ZrN [P63/mmc] / DFT-PBEsol / elastic modulus C13 133.8 GPa / elastic modulus C33 544.6 GPa / elastic modulus C44 122.8 GPa / Hill-averaged Poisson ratio 0.252 / longitudinal wave speed c_L in a polycrystal 8.002 km s⁻¹ / aggregate shear-wave velocity V_S 4.607 km s⁻¹ [measured: ZrN (Fm-3m): Poisson's ratio = 0.26]
MoTaSe4, 2D slab / r2SCAN+rVV10 / mean density of states in a window of roughly ±0.2 eV centred on E_F 0.518 states/eV per atom
Ruddlesden-Popper ZrBa2O4 [I4/mmm], uniaxially strained by -1.5% along [110] / RPBE (remark: doubtful: it includes the strain energy of another functional's geometry) / strain energy 3.651 meV/atom
cubic TiHfBa2O6 [Fm-3m] / DFT-PBEsol (remark: without LO-TO splitting) / ω_max(Γ) 779 1/cm
trigonal Cd6SSe4Te [P3m1] / DFT-HSE06 / computed min. direct gap 0.838 eV
monoclinic SnGeSi2O8 [Pm] / DFT-PBE / formation energy -1.90 eV per atom
Zr3NbN4 [Cmmm], +1.12% shear strain between [001] and [010] / DFT-PBE / computed band gap E_g 0.00 eV
WReS3Se, sheet / DFT-PBE (remark: doubtful) / vacuum work function 4.38 eV
tetragonal MnZrC [I-4m2] / DFT-PBE / mean density of states in a window of roughly ±0.2 eV centred on E_F 0.820 states/eV per atom / near-E_F spin polarization 1.33 % / largest on-site spin moment 2.373 μ_B
BaAl2ZrO6 [I-42m] / rigid-ion Morse (force field) / average volume per atom 10.8 Å3/atom
Cd2SSe [Cm], Cm order with 56% unlike pairs / DFT-r2SCAN / average volume per atom 27.1 Å3/atom
rhombohedral Bi2Nb2BaO11 [R-3m] / PET-OMat-S+D3(BJ) (machine-learned potential) / average volume per atom 17.9 Å3/atom
orthorhombic AlNiTa [Amm2] / DFT-PBE / cell parameter a 7.985 angstrom / b lattice parameter 5.019 angstrom / c 8.467 angstrom
orthorhombic NbPb2ScO6 [Amm2] / DFT-r2SCAN / formation energy -2.52 eV per atom
orthorhombic CrCdRbF6 [Imma] / DFT-r2SCAN / largest on-site spin moment 2.860 μ_B
monoclinic NiCo3Si8 [C2/m], uniaxially strained by -3.6% along [001] / DFT-PBE / average volume per atom 12.8 Å3/atom
Ge5Se4Te [C2/m] / DFT-r2SCAN / cell parameter a 13.34 angstrom / b lattice parameter 4.027 angstrom / c 9.881 angstrom / volumetric mass density 5.795 g cm⁻³ / mean nearest-neighbour (NN) spacing 2.755 angstrom / angle between the a and c axes of the conventional cell 119.4 degrees
LaScSe3 [P3m1] / DFT-PBEsol / average volume per atom 25.4 Å3/atom
tetragonal CuKH3 [I4/mcm], uniaxially strained by -1.2% along [110] / DFT-PBEsol / cell parameter a 5.661 angstrom / c 6.956 angstrom / volumetric mass density 3.149 g cm⁻³ / minimum first-shell distance around K 2.672 angstrom / d_max from K to its first coordination shell 2.831 angstrom / mean strain normal to the load axis 0.682 %
TaCr4CN4 [P3m1] / DFT-PBEsol (remark: doubtful: it includes the strain energy of another functional's geometry) / formation energy -0.67 eV per atom
Zn4SSeTe2 [P3m1] / HSE06@PBE / computed min. direct gap 1.125 eV
zinc-blende InP [F-43m] / GW (G0W0@PBEsol) / computed band gap E_g 1.17 eV [measured: band gap = 1.35 eV (300 K)]
hexagonal WNbTe4 [P-6m2], -2% biaxial strain parallel to (0001) / rev-vdW-DF2 / average volume per atom 25.6 Å3/atom
rhombohedral TaSiGe2 [R3m] / LAK / mean density of states in a window of roughly ±0.2 eV centred on E_F 0.604 states/eV per atom / mean Fermi speed 3.018 10⁵ m/s
monoclinic NbYO4 [P2/c], -2% biaxial strain parallel to (010) / DFT-PBEsol / strain energy 11.04 meV/atom / average in-plane normal stress (+ tensile, − compressive) -7.226 GPa
demicheleite-(Br) (BiSBr) [Pnma], +1.5% uniaxial strain along [010] / r2SCAN+D3(BJ) / average volume per atom 27.5 Å3/atom [measured: unstrained BiSBr (Pnma): volume = 26.00 Å³/atom (diffraction)]
C15 CaAl2 [Fd-3m] / WC / mean density of states in a window of roughly ±0.2 eV centred on E_F 0.478 states/eV per atom
Ge2Bi2Te5 [R3m], -1.5% uniaxial strain along [1-100] / DFT (LDA) / average volume per atom 30.1 Å3/atom
HfWO5 [Pmn21] / DFT-r2SCAN / effective mass of electrons 0.77 m₀
orthorhombic Al3Ti [Pmm2] / LAK (remark: doubtful: it includes the strain energy of another functional's geometry) / formation energy -0.26 eV per atom [measured: Al3Ti (DO22, I4/mmm): formation enthalpy = -146.4 kJ/mol (298 K)]
cubic Ti2C [Fd-3m] / DFT-PBEsol / average volume per atom 13.0 Å3/atom
rhombohedral NiTiSi4 [R-3m] / SevenNet-0 (machine-learned potential) / average volume per atom 15.0 Å3/atom